{"compound": "wurtzite CdTe", "space_group": "P63mc", "system": "+0.8% biaxial strain in the (10-10) plane", "experiment": "unstrained CdTe (F-43m): electron mass = 0.11 m_e (density-of-states)", "method": "PBEsol", "me* [m₀]": 0.06}
{"compound": "Hf4Co2NiIr", "space_group": "Pmm2", "method": "r2SCAN", "mass density [g/cc]": 13.87, "⟨dNN⟩ [Å]": 2.626, "unit cell dimension a [Å]": 3.155, "b-axis lattice constant [Å]": 4.221, "lattice parameter c [Å]": 19.48, "mean distance d_avg of the 9 nearest atoms from the Ir site [Å]": 2.734}
{"compound": "Nb2SSeTe2", "space_group": "P3m1, trigonal", "system": "P3m1 ordered phase, 4% dissimilar pairs", "method": "rev-vdW-DF2", "E_f [eV atom⁻¹]": -0.71}
{"compound": "Zn4NiZr5", "space_group": "P4/mmm, tetragonal", "system": "biaxial ε∥ = -0.8%, (001) plane", "method": "r2SCAN", "atomic volume [Å³/atom]": 17.8}
{"compound": "NpF3", "space_group": "P63/m, hexagonal", "method": "PET-OMat-S+D3(BJ) (machine-learned potential)", "compression modulus [GPa]": 49}
{"compound": "R-Nb2O5", "space_group": "C2/m, monoclinic", "system": "uniaxial strain ε = +2.4% along [001]", "experiment": "unstrained Nb2O5 (B, C2/c): refractive index = 2.64 (at 632.8 nm)", "method": "HSE06+BSE", "binding energy Eb of the lowest-energy direct exciton [eV]": 1.172, "optical gap (lowest bright exciton) [eV]": 3.749, "index of refraction at 589 nm (excitons included)": 2.195}
{"compound": "MoHfN2", "space_group": "P-6m2, hexagonal", "system": "biaxial ε∥ = -0.75%, (10-10) plane", "method": "r2SCAN", "atomic volume [Å³/atom]": 11.0}
{"compound": "In2Cu2Au2TiHf", "space_group": "I-4, tetragonal", "method": "MACE-MPA-0 (machine-learned potential)", "elastic modulus C44 [GPa]": 34.36, "VRH Poisson's ratio": 0.389, "longitudinal sound velocity vl (polycrystalline) [km/s]": 3.291, "S-wave velocity of the polycrystalline material [km/s]": 1.403, "elastic Debye temperature θD [K]": 180.2}
{"compound": "CoAu2Nb", "space_group": "P4/mmm, tetragonal", "system": "in the NbIr2Co lattice", "method": "LDA", "DOS near EF (about ±0.2 eV) [states/eV per atom]": 1.581, "Fermi velocity averaged over the Fermi surface [10⁵ m/s]": 2.072, "highest spin magnetic moment among all atomic sites [Bohr magnetons]": 0.000}
{"compound": "phi-In2Ag", "space_group": "I4/mcm, tetragonal", "system": "uniaxial strain ε = +1% along [110]", "method": "HSE06", "DOS near EF (about ±0.2 eV) [states/eV per atom]": 0.327}
{"compound": "NiPt3Co2Fe6", "space_group": "Amm2, orthorhombic", "system": "biaxial ε∥ = +2.25%, (100) plane", "method": "PBEsol", "unit cell dimension a [Å]": 3.442, "b-axis lattice constant [Å]": 5.365, "lattice parameter c [Å]": 16.01, "mass density [g/cc]": 12.32, "⟨dNN⟩ [Å]": 2.502, "shortest Fe–neighbor distance in the first coordination shell [Å]": 2.430}
{"compound": "MgGaInO4", "space_group": "R3m, rhombohedral", "system": "biaxial ε∥ = -1.6%, (0001) plane", "method": "r2SCAN", "unit cell dimension a [Å]": 3.289, "lattice parameter c [Å]": 25.66, "mass density [g/cc]": 5.653, "⟨dNN⟩ [Å]": 1.975, "shortest O–neighbor distance in the first coordination shell [Å]": 1.900, "longest O bond length in the first coordination shell [Å]": 2.178}
{"compound": "simple cubic Sb", "experiment": "volume = 31.55 Å³/atom (diffraction)", "method": "PBEsol", "atomic volume [Å³/atom]": 28.8}
{"compound": "GaSrBO4", "space_group": "Pnma, orthorhombic", "method": "TASK", "me* [m₀]": 0.47}
{"compound": "Ni3Co3Pd", "space_group": "R3m, rhombohedral", "method": "PBEsol", "total magnetic moment per atom [μB/atom]": 1.04}
{"compound": "ilmenite SnCdO3", "system": "uniaxial strain ε = +1% along [11-20]", "experiment": "unstrained SnCdO3 (ilmenite, R-3): band gap = 3.07 eV", "method": "HSE06", "theoretical band gap Eg [eV]": 2.80}
{"compound": "Al3Au2IrHf3", "space_group": "P-62m, hexagonal", "system": "under 12 GPa", "method": "r2SCAN", "(V − V0)/V0 [%]": -6.149}
{"compound": "Pd4V3Ta", "space_group": "Pmm2, orthorhombic", "method": "r2SCAN", "unit cell dimension a [Å]": 3.159, "b-axis lattice constant [Å]": 6.222, "lattice parameter c [Å]": 6.014, "mass density [g/cc]": 10.67, "⟨dNN⟩ [Å]": 2.593}
{"compound": "MoNi2S2Se4", "space_group": "P3m1, trigonal", "method": "HSE06", "remark": "doubtful: it includes the strain energy of another functional's geometry", "E_f [eV atom⁻¹]": -0.33}
{"compound": "SrPtO3", "space_group": "Imma", "method": "r2SCAN", "orientationally averaged effective hole mass (harmonic average) [m₀]": 1.687}
{"compound": "C4H6AuF6N2P", "space_group": "Pa-3, cubic", "system": "uniaxial strain ε = +1% along [110]", "method": "PBEsol+D3(BJ)", "remark": "doubtful: the cells may differ in a second way, such as a distortion that only some of them made, so their differences needn't come from the stated change", "theoretical band gap Eg [eV]": 4.54}
{"compound": "CrMnB8", "space_group": "P2/m, monoclinic", "method": "SCAN+rVV10", "DOS near EF (about ±0.2 eV) [states/eV per atom]": 0.095, "electron spin polarization in an energy window around EF [%]": 13.15, "highest spin magnetic moment among all atomic sites [Bohr magnetons]": 0.781}
{"compound": "AlGaIn5P7", "space_group": "R3m, rhombohedral", "system": "biaxial ε∥ = -2.4%, (0001) plane", "method": "PET-OMat-S (machine-learned potential)", "atomic volume [Å³/atom]": 23.9}
{"compound": "TaV2Ge6", "space_group": "C222, orthorhombic", "method": "PBEsol", "E_f [eV atom⁻¹]": -0.27}